orthorhombic CdSe2 in Pnnm, #58
functional: r2SCAN+rVV10
volume: 25.1 Å^3/atom

monoclinic Sn(OH)I in P2_1/m, #11
functional: rev-vdW-DF2
volume: 22.6 Å^3/atom

tetragonal CdAl2SnSb4 in I-4, #82
functional: r2SCAN meta-GGA
volume: 32.0 Å^3/atom

monoclinic Rb4FeCrO8 in Cm, #8
functional: r2SCAN+U
volume: 18.6 Å^3/atom

InGa7O12 in P-1
functional: HSE06 hybrid DFT
volume: 10.9 Å^3/atom

rhombohedral TiW5Re2 in R-3m, #166
functional: r2SCAN meta-GGA
volume: 15.5 Å^3/atom

cubic Hf3InC in Pm-3m, #221
functional: r2SCAN+rVV10
volume: 18.1 Å^3/atom

orthorhombic LaLuSc2O6 in Pmc2_1, #26
functional: r2SCAN meta-GGA
volume: 12.6 Å^3/atom

coesite (silicon(IV) oxide) in C2/c, #15
functional: r2SCAN meta-GGA
volume: 11.5 Å^3/atom
measured: volume 11.39 Å³/atom (diffraction)

orthorhombic SnSe (stannous selenide) in Pnnm, #58
functional: HSE06 hybrid DFT
volume: 28.2 Å^3/atom
measured: SnSe (Fm-3m): volume 27.27 Å³/atom (diffraction)

Fe2CoNi in P4/mmm
functional: r2SCAN meta-GGA
volume: 11.4 Å^3/atom

tetragonal TiNb2C3 in I4/mmm, #139
functional: r2SCAN meta-GGA
volume: 10.9 Å^3/atom

monoclinic Ba3Ge4As6 in C2/m, #12
functional: r2SCANh
volume: 30.1 Å^3/atom

orthorhombic CrIr2V3O12 in Cmm2, #35
functional: r2SCAN+U
volume: 10.1 Å^3/atom

triclinic TlBiNiMnO6 in P-1, #2
functional: r2SCAN+U
volume: 11.3 Å^3/atom

hexagonal Hf3Se4 in P6_3/m, #176
functional: r2SCAN meta-GGA
volume: 24.3 Å^3/atom

orthorhombic Y2TeSe2 in Immm, #71
functional: HSE06+D3
volume: 30.2 Å^3/atom

orthorhombic Ba3TiO5 in Amm2, #38
functional: r2SCAN meta-GGA
volume: 16.7 Å^3/atom

tetragonal CsRh2P2 in I4/mmm, #139
functional: r2SCAN meta-GGA
volume: 22.3 Å^3/atom

cubic Sn3P4 in P-43m, #215
functional: r2SCAN meta-GGA
volume: 25.4 Å^3/atom

CaLu3CO3 in I4132
functional: r2SCAN meta-GGA
volume: 13.6 Å^3/atom

trigonal W4ReN3 in P3m1, #156
functional: r2SCAN meta-GGA
volume: 11.5 Å^3/atom

trigonal Tc2Os3C in P-3m1, #164
functional: r2SCAN meta-GGA
volume: 12.6 Å^3/atom

tetragonal BiAl2S4 in P4/nnc, #126
functional: r2SCAN meta-GGA
volume: 24.8 Å^3/atom